{"formula": "Al2Ga2N3P", "sg": "R3m", "case": "(0001)-plane biaxial strain: +0.5%", "xc": "PET-MAD-S 1.6 (machine-learned potential)", "V/N [Å3/atom]": 13}
{"formula": "Nb3TiB2Sn2", "sg": "P3m1", "case": "on the lattice of Nb3TiC2Sn2", "xc": "PET-OMAD-S (machine-learned potential)", "bulk modulus B_0 [GPa]": 167}
{"formula": "Ti2CdBr4", "sg": "C2/m", "xc": "PET-OMat-S (machine-learned potential)", "remark": "doubtful: it relaxed to a cell whose proportions differ from the given one's by over 8%", "E_form [eV/atom]": -1.0}
{"formula": "K3SeO4F", "sg": "I4/mcm", "xc": "HSE06+BSE", "binding energy of the lowest Q = 0 exciton [eV]": 2.596, "lowest bright exciton energy [eV]": 5.321, "refractive index at λ = 589 nm from the Bethe–Salpeter equation": 1.605}
{"formula": "Cu2RbKC4", "sg": "P4/mmm", "xc": "HSE06", "strong-absorption edge at α = 10 × 10⁴ cm⁻¹ [eV]": 3.276, "optical reflectance for 589 nm light [%]": 10.94, "refractive index n (λ = 589 nm)": 1.988, "589 nm extinction coefficient": 0.000, "refractive index n (λ = 193 nm)": 1.178, "193 nm extinction coefficient": 0.491}
{"formula": "VTi3B4", "sg": "Cm", "case": "uniaxial strain ∥ [100]: +1.5%", "xc": "SevenNet-l3i5 (machine-learned potential)", "V/N [Å3/atom]": 10}
{"formula": "NbZrSc6", "sg": "Pmm2", "xc": "MACE-MPA-0 (machine-learned potential)", "G_VRH [GPa]": 44.55, "VRH-averaged elastic modulus E [GPa]": 109.3, "ν_VRH": 0.227, "longitudinal wave speed c_L in a polycrystal [km/s]": 5.484, "S-wave velocity of the polycrystalline material [km/s]": 3.259, "elastic Debye temperature θ_D [K]": 380.8}
{"formula": "Sc2Sr2O5", "sg": "P4/mmm", "xc": "MS2", "remark": "doubtful", "hole effective mass (harmonic mean over directions) [mₑ]": 1.170}
{"formula": "Ag3NO3Se", "sg": "R3c", "xc": "PBEsol", "lattice parameter a [Å]": 8.365, "lattice constant c [Å]": 11.62, "density [g/cc]": 6.574, "mean nearest-neighbour distance [Å]": 1.859, "measured": "a = 8.462, c = 11.372 Å (crystal structure determination)"}
{"formula": "CuAg", "sg": "P4/mmm", "case": "uniaxial strain ∥ [100]: -2%", "xc": "r2SCAN", "V/N [Å3/atom]": 14}
{"formula": "C5OsSe5", "sg": "C2/c", "xc": "HSE06", "CBM effective mass [mₑ]": 1.73}
{"formula": "post-aragonite CaCO3", "sg": "Pmmn", "case": "at 2 GPa", "xc": "r2SCAN", "theoretical bandgap [eV]": 5.0}